Au2 Nb1 (P6/mmm, no. 191)
functional: SCAN
unit-cell edge length a: 4.615 Å
cell parameter along the c axis: 2.731 Å
expt.: a = 4.61, c = 2.72 Å (diffraction)

cobalt chromite spinel
functional: GGA-PBE
mean atomic volume: 10 A^3/atom
expt.: volume = 10.34 Å³/atom (diffraction)